crystal & symmetry & system & measured & theory & remark & result \\
\hline
Na2MnSnS4 (sodium manganese tin sulfide) & No. 82 & lattice parameters set to Na2MnSnSe4 values & unstrained NaSn0.5Mn0.5S2 (alloy, trigonal, R-3m): band gap 0.7 eV & DFT-LDA & - & computed band gap 0.77 eV \\
Zn2HgSe2Te & No. 8 & - & - & PET-OMat-S (machine-learned potential) & - & shear modulus (Hill average) 20.62 GPa; Young's modulus (Hill average) 53.81 GPa; Poisson's ratio (Hill average) 0.305; longitudinal speed of sound in a polycrystal 3.454 km/s; transverse speed of sound in a polycrystal 1.830 km/s; elastic Debye temperature 201.2 K \\
Ba2NiO2F2 & I4/mmm & - & - & RPA@r2SCAN & - & formation energy -2.78 eV per atom \\
wurtzite cadmium telluride & - & under +3.6% shear between [11-20] and [1-100] & CdTe (P63mc): band gap 1.47 eV (film, UV-Vis absorption) & HSE & - & computed band gap 1.46 eV \\
Ga2TeSe4 & I4/m & - & - & HSE & - & volume 27.1 Å³ per atom \\
Pb3H4Br2 & P-3m1 & - & - & GGA-PBEsol & - & lowest optical phonon at the zone centre (negative if imaginary) -327.9 cm⁻¹ \\
Zr3VIn2C2 (zirconium vanadium indium carbide) & No. 156 & - & - & r²SCAN & - & formation energy -0.71 eV per atom \\
Os-Al compound Os4Al & No. 87 & - & - & WC & - & computed band gap 0.00 eV \\
HgCd3STe3 & No. 160 & - & - & GGA-PBEsol & - & formation energy -0.34 eV per atom \\
montroydite (HgO) & Pnma & -2.4% biaxial strain in the (010) plane & - & DFT-LDA & doubtful: it relaxed to a cell whose proportions differ from the given one's by over 8% & hole mass (harmonic mean over directions) 0.678 m_e; energy relative to the unstrained cell 11.81 meV/atom; mean in-plane stress, positive in tension -5.983 GPa \\
SrHfSn2O6 (strontium hafnium tin oxide) & No. 216 & - & - & GGA-PBEsol & - & volume 13.6 Å³ per atom \\
Ba8LaYN10 (barium lanthanum yttrium nitride) & No. 75 & - & - & MACE-MPA-0 (machine-learned potential) & - & formation energy -0.23 eV per atom \\
Mo3Sb & Pm-3n & +3% biaxial strain in the (001) plane & - & PET-MAD-S 1.6 (machine-learned potential) & - & energy relative to the unstrained cell 39.54 meV/atom; mean in-plane stress, positive in tension 12.51 GPa \\
ordered In0.75Ga0.25As & No. 38 & under biaxial strain of +3% in the (001) plane & unstrained In0.75Ga0.25As (alloy, F-43m): band gap 0.57 eV (12 K, band-to-band photoluminescence peak) & PBEsol+D3 & - & computed band gap 0.00 eV \\
Ti3CoIr2Si3 & P3m1 & on the lattice of Ti3CoNi2Si3 & - & r²SCAN & - & density of states within about 0.2 eV of the Fermi level 0.709 states/eV per atom \\
Y2Pt3PdAl2 & P3m1 & -1.5% uniaxial strain along [0001], other dimensions held & - & vdW-DF2 & - & computed band gap 0.00 eV \\
MoNi7 & P-6m2 & -1% biaxial strain in the (0001) plane & - & EAM (force field) & - & energy relative to the unstrained cell 2.850 meV/atom; mean in-plane stress, positive in tension -4.074 GPa \\
Ta-Pt-Pb compound TaPt6Pb & No. 38 & under biaxial strain of +1% in the (100) plane & - & GGA-PBEsol & - & volume 16.3 Å³ per atom \\
Li2SnGeSe4 & No. 121 & - & - & AM05 & - & hole mass (harmonic mean over directions) 0.492 m_e \\
SrCaV2O7 (strontium calcium vanadium oxide) & No. 5 & - & - & GGA-PBEsol & - & formation energy -2.83 eV per atom \\
Na2SiS3 & No. 36 & - & - & PET-MAD-S 1.6 (machine-learned potential) & - & shear modulus (Hill average) 12.91 GPa; Young's modulus (Hill average) 34.14 GPa; Poisson's ratio (Hill average) 0.322; longitudinal speed of sound in a polycrystal 4.987 km/s; transverse speed of sound in a polycrystal 2.553 km/s; elastic Debye temperature 296.0 K \\
Ca3PdGa3Ge2 (calcium palladium gallium germanide) & No. 189 & - & - & PET-OMAD-S (machine-learned potential) & - & lowest optical phonon at the zone centre (negative if imaginary) 98.06 cm⁻¹ \\
orthorhombic perovskite YbGaO3 & - & - & - & GGA-PBEsol & - & density 8.970 g/cm³; mean distance to the nearest neighbour 2.021 Å; lattice constant a 5.519 Å; lattice constant b 7.477 Å; lattice constant c 5.217 Å; mean distance from the Ga site to its 6 nearest neighbours 1.987 Å \\
Co-Ni compound CoNi & No. 12 & - & - & optB86b-vdW & - & volume 10.6 Å³ per atom \\
Ag2TcF6 (silver technetium fluoride) & No. 164 & - & - & PET-MAD-S 1.6 (machine-learned potential) & - & elastic constant C44 1.57 GPa; Poisson's ratio (Hill average) 0.454 \\
Cd2ZnSSe2 & No. 36 & uniaxial strain ∥ [100]: -1.2% & - & mBJ & - & mean electron effective mass 0.20 electron masses \\
HgPb2ZnSeTe3 & No. 25 & - & - & HSE & - & computed band gap 0.71 eV \\
LaYO3 & Imma & -1% biaxial strain in the (100) plane & - & HSE & - & volume 15.2 Å³ per atom \\
Zr3TaSe8 (zirconium tantalum selenide) & No. 12 & - & - & HSE & doubtful: it includes the strain energy of another functional's geometry & energy relative to the R-3m order 0.204 meV/atom \\
Re-Ir compound Re3Ir & No. 221 & +2% (001) biaxial strain, out-of-plane dimension fixed & - & HSE & - & computed band gap 0.00 eV \\
Ge4SiC & No. 156 & -3% (0001) biaxial strain, out-of-plane dimension fixed & - & HSE & - & computed band gap 0.00 eV \\
FeCo2B (iron cobalt boride) & No. 62 & - & - & GGA-PBEsol & - & lattice constant a 5.198 Å; lattice constant b 6.485 Å; lattice constant c 4.348 Å; density 8.363 g/cm³; mean distance to the nearest neighbour 2.035 Å \\